{"compound": "rhombohedral Al1 O3 V1", "space_group": "No. 161", "system": "in the ferromagnetic phase", "method": "r2SCAN", "theoretical E_gap [eV]": 0.48}
{"compound": "trigonal C2 Si1 Ti1", "space_group": "No. 156", "method": "r2SCAN", "theoretical E_gap [eV]": 1.32}
{"compound": "rock-salt scandium monosulfide", "space_group": "No. 225", "method": "WC", "elastic tensor component C44 [GPa]": 36.71, "Poisson's ratio ν_H in the Hill approximation": 0.274, "polycrystalline longitudinal elastic wave velocity v_l [km s⁻¹]": 7.250, "polycrystalline transverse sound velocity [km s⁻¹]": 4.043, "elastic Debye temperature θ_D [K]": 520.2}
{"compound": "Rb4Au7Sn2", "space_group": "R-3m", "system": "+2.25% biaxial strain in the (11-20) plane", "method": "PET-OMAD-S (machine-learned potential)", "E_strain [meV per atom]": 4.480, "average in-plane stress (tensile positive) [GPa]": 1.083}
{"compound": "monoclinic Ge8 S1 Se7", "space_group": "No. 6", "method": "LDA+SOC", "theoretical direct band gap [eV]": 0.614}
{"compound": "orthorhombic Al4 As1 Sb3", "space_group": "No. 38", "system": "-0.8% isotropic strain within the (001) plane", "method": "PBE", "maximum distance from Al to its first-shell neighbors [Å]": 2.702, "out-of-plane strain normal to (001) [%]": 0.746}
{"compound": "orthorhombic Ge1 Sb2 Se2 Te2", "space_group": "No. 44", "method": "LDA", "V/N [Å^3/atom]": 27.9}
{"compound": "GeSi2", "space_group": "Imma", "system": "at 6 GPa", "method": "GW (G0W0@PBEsol)", "theoretical direct band gap [eV]": 1.333}
{"compound": "cubic cesium lead bromide", "system": "under uniaxial strain of +2% in the [110] direction", "method": "CHGNet 0.3.0 (machine-learned potential)", "E_strain [meV per atom]": 0.281, "uniaxial tensile stress (negative in compression) [GPa]": 0.090}
{"compound": "monoclinic Ir2 Ni1 Pt1 Si4", "space_group": "No. 6", "method": "PBEsol", "a-axis length [Å]": 5.314, "unit-cell edge length b [Å]": 3.498, "length of lattice vector c [Å]": 5.982, "mass per unit volume [g/cm^3]": 11.21, "average nearest-neighbor distance [Å]": 2.379, "cell angle beta (conventional cell) [degrees]": 90.39}
{"compound": "cubic As1 Cu1 Li2", "space_group": "No. 225", "method": "PW91", "E_f [eV/atom]": -0.36}
{"compound": "orthorhombic Fe1 Ni1 Se1 Te1", "space_group": "No. 25", "method": "rev-vdW-DF2", "V/N [Å^3/atom]": 19.5}
{"compound": "open-framework Si (Si24)", "space_group": "Cmcm", "method": "PBE", "a-axis length [Å]": 3.852, "unit-cell edge length b [Å]": 10.75, "length of lattice vector c [Å]": 12.74, "mass per unit volume [g/cm^3]": 2.122, "average nearest-neighbor distance [Å]": 2.353, "shortest Si–X distance (X in the first shell) [Å]": 2.348, "measured": "a = 3.818, b = 10.692, c = 12.637 Å (powder X-ray diffraction, on the paper's own axes), density 2.163 g/cm³ (Si24)"}
{"compound": "Pb6SSe5", "space_group": "C2/m", "system": "at 2 GPa", "method": "GFN1-xTB (tight binding)", "V/N [Å^3/atom]": 25.0}
{"compound": "monoclinic As2 Au1 Co1 S2", "space_group": "No. 4", "system": "-3% isotropic strain within the (010) plane", "method": "PET-OMat-S (machine-learned potential)", "V/N [Å^3/atom]": 16.7}
{"compound": "orthorhombic Ge3 Si4 Sn3", "space_group": "No. 44", "system": "under uniaxial strain of -0.75% in the [010] direction", "method": "GFN1-xTB (tight binding)", "E_strain [meV per atom]": 0.359, "uniaxial tensile stress (negative in compression) [GPa]": -0.566}
{"compound": "rhombohedral Bi1 O6 Ru1 Sc2", "space_group": "No. 146", "system": "-1.5% isotropic strain within the (0001) plane", "method": "MACE-MPA-0 (machine-learned potential)", "V/N [Å^3/atom]": 12.7}
{"compound": "trigonal S2 Se1 Te1 Zn4", "space_group": "No. 156", "method": "PBE", "bulk modulus B_0 [GPa]": 57}
{"compound": "orthorhombic Au1 Pd1 Sn8", "space_group": "No. 21", "system": "under uniaxial strain of -1.6% in the [010] direction", "method": "PBEsol", "a-axis length [Å]": 6.508, "unit-cell edge length b [Å]": 11.32, "length of lattice vector c [Å]": 6.522, "mass per unit volume [g/cm^3]": 8.657, "average nearest-neighbor distance [Å]": 2.791, "shortest Au–X distance (X in the first shell) [Å]": 2.846}
{"compound": "monoclinic Ge1 N8 Si5", "space_group": "No. 6", "system": "+1.6% (001) biaxial strain, out-of-plane dimension fixed", "method": "HSE06@PBE", "theoretical E_gap [eV]": 5.26}
{"compound": "tetragonal As1 In2 P1", "space_group": "No. 115", "method": "SevenNet-l3i5 (machine-learned potential)", "remark": "without LO-TO splitting", "maximum zone-center phonon frequency (no LO-TO splitting) [cm⁻¹]": 310}
{"compound": "rhombohedral As2 Ga4 In1 N3", "space_group": "No. 160", "method": "AM05", "density of states N(E) averaged over approximately E_F ± 0.2 eV [states/eV per atom]": 0.108}
{"compound": "cubic palladium(II) selenide", "space_group": "No. 216", "method": "SCAN", "remark": "doubtful: it includes the strain energy of another functional's geometry", "E_f [eV/atom]": -0.11}
{"compound": "rhombohedral Al1 P2 Sc1", "space_group": "No. 160", "method": "PBE", "V/N [Å^3/atom]": 23.4}